DFT results

According to GGA-PBEsol, SrCuBr₄ (I4/mcm, no. 140) (remark: doubtful) has a frequency of the lowest Γ-point optical mode (negative values denote imaginary frequencies) of 27.65 cm^-1.

According to PET-OMat-S (machine-learned potential), C15 CaRh₂ has a formation enthalpy of -0.41 eV atom⁻¹.

According to SOGGA, AgCuCdGeSe₂S₂ (C2, no. 5) has a mixing energy relative to AgCuCdGeSe₄ and AgCuCdGeS₄ in the I4̄ structure of 5.189 meV atom⁻¹.

At the GGA-PBEsol level, Cs₂SiP₂ (Ibam, no. 72) shows a frequency of the lowest Γ-point optical mode (negative values denote imaginary frequencies) of 38.82 cm^-1, an average high-frequency dielectric constant of 5.854 and an orientationally averaged refractive index in the long-wavelength limit of 2.420.

According to r²SCAN, ilmenite-type CaSnO₃ has a formation enthalpy of -2.52 eV atom⁻¹.

At the GGA-PBEsol level, Cs₂FeF₅ (P4/mmm, no. 123) shows a calculated band gap Eg of 1.18 eV.

At the HSE03+SOC level, Li₃SO₄F (P4̄3m, no. 215) shows a calculated band gap Eg of 8.12 eV.

According to PET-OMAD-S (machine-learned potential), baddeleyite-type TaNO has an average volume per atom of 10.6 Å³ per atom. Experiment gives TaNO (P21/c) a volume of 10.66 Å³/atom (diffraction).

According to PET-OMat-S (machine-learned potential), MgBeZn4Te6 (P3m1) has a frequency of the lowest Γ-point optical mode (negative values denote imaginary frequencies) of 23.33 cm^-1, a κl,avg (300 K) of 8.378 W/mK, a phonon thermal conductivity perpendicular to the c-axis at 300 K of 8.694 W/mK, a lattice contribution to the c-axis thermal conductivity at 300 K of 7.745 W/mK and a mean κ_lat of the monoisotopic crystal at T = 300 K of 8.609 W/mK.

According to r²SCAN, SnPb3O6 (R3) has a hole effective mass mh* harmonically averaged over directions of 1.184 mₑ, a Hill-averaged shear modulus GH of 14.59 GPa, a Hill Young's modulus EH of 36.98 GPa, a highest Gamma-point phonon wavenumber of the calculated cell of 559.8 cm^-1, a Poisson's ratio (Hill) of 0.267 and an aggregate compressional wave velocity VP of 2.492 km/s.

According to GFN1-xTB (tight binding), BeCu₂Br₄ (I4̄2m, no. 121) (remark: without LO-TO splitting) has a highest optical phonon frequency at Γ of 520 cm^-1.

According to r²SCAN, AgBiO₂ (C2/m, no. 12) has a lattice parameter a of 12.49 Å, a lattice parameter b of 3.522 Å, a length of lattice vector c of 6.771 Å, a crystal density of 7.845 g/cm^3, a mean nearest-neighbour (NN) spacing of 2.077 Å and a conventional-cell β of 97.27 °.